Formula & Space group & Case & Theory & Remark & Result & experimental value \\
\hline
Fe3Ni2 & R-3m & - & GGA-PBEsol & - & net moment 1.9 μB/atom & Fe0.6Ni0.4 (alloy, Fm-3m): saturation moment per atom = 1.673 μB (5 K, SQUID magnetometry) \\
NbTaLi$_2$O$_6$ & R$\bar{3}$, rhombohedral & - & MACE-MPA-0 (machine-learned potential) & - & energy of formation -2.7 eV/atom & - \\
Zr$_2$SiGe(0 1 0) surface & P2$_1$/m, monoclinic & 5.8 Å film & GGA-PBE & - & calculated band gap 0.0 eV & - \\
B6P5N & Cm & neutral P vacancy (site 3 of 3), 36-atom cell & LAK & - & net spin moment of the cell 1 μB; largest spin moment on one atom 0.259 μB & - \\
lithium thiogallate (LiGaS$_2$) & I$\bar{4}$2d, tetragonal & - & WC & - & hole mass (harmonic mean over directions) 0.561 m_e & - \\
Ba2HF3 & R3m & - & PET-MAD-S 1.6 (machine-learned potential) & - & volume 20 Å³/atom & - \\
4H-zinc sulfide & - & zinc-site gallium (Ga$_\text{Zn}$) (site 2 of 2), 25% Ga & GGA-PBE & - & calculated widest gap near the Fermi level 0.931 eV; calculated gap between filled and empty levels 0.000 eV & undoped ZnS (4H, P63mc): band gap = 3.85 eV \\
tetragonal GeS2 & I-42d & - & GGA-PBEsol & - & volume 23 Å³/atom & volume = 22.88 Å³/atom (diffraction) \\
Pb & Im-3m & - & rSCAN & - & volume 31 Å³/atom & Pb (Fm-3m): volume = 30.32 Å³/atom (diffraction) \\
NbTaLiNaO$_6$ & R3, rhombohedral & - & MACE-MPA-0 (machine-learned potential) & - & energy of formation -2.7 eV/atom & - \\
zinc-blende GaP & F-43m & (110) surface, 11.5 Å film & PBE+D4 & - & surface energy 1.1 J/m2 & surface energy = 1.9 J/m² (zinc-blende, (110) face) \\
Ga$_3$In$_4$PAs$_6$ & R3m, rhombohedral & - & SevenNet-0 (machine-learned potential) & - & energy of formation -0.3 eV/atom & - \\
Ge$_3$Si$_5$ & P3m1, trigonal & neutral missing germanium atom (v$_\text{Ge}$) (site 2 of 3), 32-atom cell & GGA-PBEsol & - & mean outward shift of the defect site's first shell of neighbours -0.254 Å; largest shift of a host atom 0.514 Å & - \\
Cd$_8$S$_7$Se & Cmmm, orthorhombic & sulfur-site phosphorus (P$_\text{S}$) (site 2 of 3), 7.14% P & GGA-PBEsol & doubtful: the moment doesn't fit the electron count, so bands are partly filled on this k-mesh & calculated gap between filled and empty levels 0.000 eV & - \\
strontium disilicide (SrSi$_2$) & - & slab cut parallel to the (001) plane, about 8 Å thick, with Ge for the outermost Si & GGA-PBEsol & - & work function 3.6 eV & - \\
Al$_2$Ga$_4$As$_3$NP$_2$ & C2, monoclinic & - & PBEsol+D3(BJ) & doubtful: it includes the strain energy of another functional's geometry & energy of mixing from Ga2AlAs2P and Ga2AlN2P in the I-4m2 structure 44.44 meV/atom & - \\